DFT results

Compound & Space group & System & Method & Remark & Result & observed \\
\hline
Ca$_2$TlIO$_6$ & R3 & - & GW (G0W0@PBE) & - & theoretical bandgap 4.18 eV & - \\
stannite copper zinc silicon sulfide & - & - & WC & - & cell volume per atom 17.7 Å³/atom & Cu2ZnSiS4 (Pmn21): volume = 18.26 Å³/atom (296 K, diffraction) \\
RuAsP & Pmn2$_1$ & - & rev-vdW-DF2 & doubtful: it includes the strain energy of another functional's geometry & formation enthalpy -0.50 eV/atom & - \\
CrIn2SbO8 & Cmmm & - & r2SCAN-L & doubtful: the gap is so narrow that the bands may be inverted & reciprocal of the direction-averaged inverse hole effective mass 1.915 m_0 & - \\
ZrGe$_3$Si$_2$N$_8$ & R$\bar{3}$m & - & GLLB-SC & - & electron band mass 0.36 m_0 & - \\
Na$_2$LiN$_9$ & C2/m & - & GGA-PBEsol & - & static dielectric constant 7.5 & - \\
InSe (indium monoselenide) & Pnnm & - & PET-OMat-S (machine-learned potential) & - & cell volume per atom 29.0 Å³/atom & - \\
Pd$_4$AlGa$_3$ & Im$\bar{3}$m & - & MS-PBEl & - & cell volume per atom 14.2 Å³/atom & - \\
Li$_4$ZrS$_4$ & I$\bar{4}$2m & - & PET-OMAD-S+D3(BJ) (machine-learned potential) & - & formation enthalpy -1.39 eV/atom & - \\
L21 TiCu$_2$Al & - & biaxial ε$_∥$ = -1.6%, (001) plane & PET-OMat-S (machine-learned potential) & - & cell volume per atom 13.5 Å³/atom & unstrained TiCu2Al (Fm-3m): volume = 13.66 Å³/atom (diffraction) \\
Y3LuCo4 & Cm & - & r2SCAN meta-GGA & - & lowest zone-centre optic mode frequency (negative when imaginary) 81.00 cm-1 & - \\
CsNa2CuO2 & I4/mmm & - & GAM & without LO-TO splitting & maximum zone-center phonon frequency (no LO-TO splitting) 543 cm-1 & - \\
MnS$_2$ (manganese disulfide) & R$\bar{3}$m & - & DFT-LDA & - & total magnetic moment per atom 0.94 μB per atom & - \\
Na$_3$SrCa$_2$AsSb$_2$ & Amm2 & - & r2SCAN meta-GGA & - & reciprocal of the direction-averaged inverse hole effective mass 0.319 m_0; ω$_{max}$(Γ) of the simulation cell 221.8 cm-1; mixing energy relative to Na$_3$Sr$_3$AsSb$_2$ and Na$_3$Ca$_3$AsSb$_2$ in the P$\bar{6}$2m structure 1.860 meV/atom & - \\
WC-type niobium nitride & P$\bar{6}$m2 & - & HSE06 hybrid DFT & - & N(E) within ~0.2 eV of E$_F$ 0.032 states/eV per atom & - \\
Hg$_5$Se$_2$Te$_3$ & I$\bar{4}$m2 & - & r2SCAN meta-GGA & - & lowest zone-centre optic mode frequency (negative when imaginary) 12.50 cm-1 & - \\